{"formula": "SnHf2SiO8", "sg": "Imm2", "xc": "PET-OMat-S (machine-learned potential)", "G_VRH [GPa]": 97.57, "Young's modulus E in the Hill approximation [GPa]": 252.2, "Poisson's ratio from the Hill-averaged bulk and shear moduli": 0.292, "polycrystalline P-wave velocity [km/s]": 6.608, "transverse elastic wave velocity in the polycrystal [km/s]": 3.580, "Debye temperature (elastic) [K]": 527.2}
{"formula": "Si3GeSn2", "sg": "Imm2", "case": "+2% biaxial strain in the (001) plane", "xc": "RPBE", "remark": "doubtful", "density of states within about 0.2 eV of the Fermi energy [states/eV per atom]": 0.052}
{"formula": "LaPbAlZrO6", "sg": "F-43m", "xc": "r2SCAN", "mh* (harmonic average over directions) [m_0]": 0.879}
{"formula": "CdZnSeTe", "sg": "Pmm2", "case": "-2% biaxial strain in the (001) plane", "xc": "LDA", "softest optical mode frequency at q = 0 (negative if unstable) [cm^-1]": 44.34}
{"formula": "MgSiN2", "sg": "P3m1", "xc": "MACE-MPA-0 (machine-learned potential)", "G_VRH [GPa]": 43.30, "Young's modulus E in the Hill approximation [GPa]": 117.8, "single-crystal elastic constant C11 [GPa]": 233.7, "single-crystal elastic constant C12 [GPa]": 88.96, "single-crystal elastic constant C13 [GPa]": 74.74, "single-crystal elastic constant C33 [GPa]": 326.8, "experimental value": "MgSiN2 (Pna21): shear modulus 113 GPa (powder), Young's modulus 281 GPa (ceramic)"}
{"formula": "hafnium niobium nitride HfNbN2", "sg": "Pmmn", "xc": "PBE", "E_form [eV per atom]": -1.4}
{"formula": "intermetallic Co3Pt", "sg": "Pm-3m", "case": "at 5 GPa", "xc": "PBEsol", "volume per atom [A^3/atom]": 11}
{"formula": "CdGe2ZnO4", "sg": "P4mm", "case": "at 3 GPa", "xc": "optB88-vdW", "density of states within about 0.4 eV of the Fermi energy [states/eV per atom]": 0.083}
{"formula": "hafnium zirconium niobium oxide HfZr2NbO8", "sg": "I-4", "case": "-3% uniaxial strain along [001]", "xc": "PBE", "average transverse strain [%]": 0.331}
{"formula": "TiVCu2", "sg": "Pmm2", "xc": "LDA", "remark": "doubtful: it includes the strain energy of another functional's geometry", "E_form [eV per atom]": 0.2}
{"formula": "CdZnO2", "sg": "Cm", "xc": "PBE", "minimum first-shell coordination distance d_min of O [angstrom]": 2.005, "longest O bond length in the first coordination shell [angstrom]": 2.261}
{"formula": "Hf2Zr4CB5", "sg": "P3m1", "case": "-3% uniaxial strain along [0001], other dimensions held", "xc": "PET-OMat-S (machine-learned potential)", "total energy per atom referenced to zero strain [meV atom⁻¹]": 9.209, "applied uniaxial stress (σ > 0 for tension) [GPa]": -6.916}
{"formula": "KSrZrNbO6", "sg": "P42/mmc", "xc": "r2SCAN", "energy relative to the ordered F-43m structure [meV atom⁻¹]": 8.575}
{"formula": "MnB2ZrO6", "sg": "R-3", "xc": "PBE", "theoretical density [g/cm^3]": 4.126, "average nearest-neighbor distance ⟨dNN⟩ [angstrom]": 1.546, "unit-cell edge length a [angstrom]": 4.855, "cell length c [angstrom]": 15.60, "average nearest-neighbor distance at the 6-coordinate Mn site [angstrom]": 2.232}
{"formula": "niobium tungsten oxide Nb3WO8", "sg": "P2/m", "case": "-2% uniaxial strain along [010]", "xc": "PBEsol", "longest O bond length in the first coordination shell [angstrom]": 2.071, "average transverse strain [%]": 0.537}
{"formula": "PtNiGeSi", "sg": "Pmn21", "case": "+1.5% uniaxial strain along [010]", "xc": "LDA", "density of states within about 0.2 eV of the Fermi energy [states/eV per atom]": 0.261, "total energy per atom referenced to zero strain [meV atom⁻¹]": 1.464, "applied uniaxial stress (σ > 0 for tension) [GPa]": 2.075}
{"formula": "InGaNAs", "sg": "Pm", "xc": "PBE+D3", "density of states within about 0.4 eV of the Fermi energy [states/eV per atom]": 0.115}
{"formula": "platinum gold cobalt silicide PtAu2CoSi4", "sg": "Pm", "xc": "PBEsol", "theoretical energy band gap [eV]": 0.0}
{"formula": "rhombohedral Sb2Se3", "xc": "SevenNet-0+D3(BJ) (machine-learned potential)", "softest optical mode frequency at q = 0 (negative if unstable) [cm^-1]": 38.84}
{"formula": "lithium manganese hafnium fluoride LiMnHf2F11", "sg": "Cm", "xc": "PBE+U", "largest on-site spin moment [Bohr magnetons]": 4.690}
{"formula": "HfSnSi2O8", "sg": "I-4m2", "case": "-0.5% uniaxial strain along [001]", "xc": "PBEsol", "average transverse strain [%]": 0.162}
{"formula": "PbVN2F2", "sg": "Pm", "xc": "PBEsol", "volume per atom [A^3/atom]": 14}
{"formula": "WAsF", "sg": "P-6m2", "xc": "LDA (VWN)", "density of states within about 0.2 eV of the Fermi energy [states/eV per atom]": 0.912}
{"formula": "BN", "case": "2D slab, +1.5% biaxial strain in its plane", "xc": "MS2", "theoretical energy band gap [eV]": 5.0}